DFT results

- spinel zinc iron oxide (space group Fd-3m): r²SCAN+rVV10 volume 10.6 Å³/atom; vs experimental value: volume 10.74 Å³/atom (diffraction)
- Nb₂LiTe₄ (space group P3m1): optB86b-vdW volume 25.8 Å³/atom
- silver pyrotungstate (space group P-1): r²SCAN+rVV10 volume 13.3 Å³/atom; vs experimental value: volume 13.88 Å³/atom (diffraction)
- MoNb₇Zr₈C₁₆ (space group P-1): r2SCAN volume 12.0 Å³/atom
- YCu4In (space group F-43m): r2SCAN volume 15.4 Å³/atom
- Pd₃Se₂ (space group R32): r2SCAN volume 19.0 Å³/atom
- Sc₂Ra₂O₅ (space group Pbam): r2SCAN volume 16.4 Å³/atom
- YbO (space group Fm-3m), no spin: r²SCANh volume 13.9 Å³/atom; vs experimental value: YbO (Fm-3m): volume 14.35 Å³/atom (diffraction)
- hexagonal lithium cadmium borate: r2SCAN volume 10.8 Å³/atom; vs experimental value: volume 10.83 Å³/atom (diffraction)
- Ir₂Ba₅ (space group C2/c): r2SCAN volume 38.1 Å³/atom
- VSn₃Cu₈Se₄S₈ (space group Cm): r2SCAN volume 20.5 Å³/atom
- Al₆CoFe₅ (space group P2/m): r2SCAN volume 12.3 Å³/atom
- SnAl₂Ti₅ (space group I4/mmm): r2SCAN volume 17.0 Å³/atom
- SrKP (space group Pnma): HSE06 volume 32.0 Å³/atom
- SnNa₃ (space group I4/mmm): r2SCAN volume 27.6 Å³/atom
- Zn₂CdTe₃ (space group Imm2): r²SCAN+rVV10 volume 30.1 Å³/atom